Computed values

cubic Rb2PoBr6 (111) (Fm-3m, cubic) (12.5 Å film) was studied in PBEsol, where its electron affinity equals 3.95 eV. ilmenite-type CaSnO3 was studied in PBEsol, where its theoretical widest DOS gap near the Fermi level EF equals 3.116 eV and its theoretical E_LUMO − E_HOMO equals 3.116 eV. When it is measured, the band gap is 4.4 eV (powder, optical absorption). orthorhombic BaAu (100) (Pnma, orthorhombic) (12.4 Å film) was studied in r²SCAN, where its workfunction equals 2.04 eV. Cl_Se (site 4 of 5) in monoclinic Sn4Ge4S3Se5 (Pm, monoclinic) (1 in 10) was studied in r²SCAN+rVV10, where its lattice constant a equals 9.153 Å, its lattice parameter b equals 3.843 Å, its unit-cell edge length c equals 11.10 Å, its average distance from the dopant site to its 3 nearest neighbors equals 2.880 Å and its relative change in volume per atom equals -0.301 %.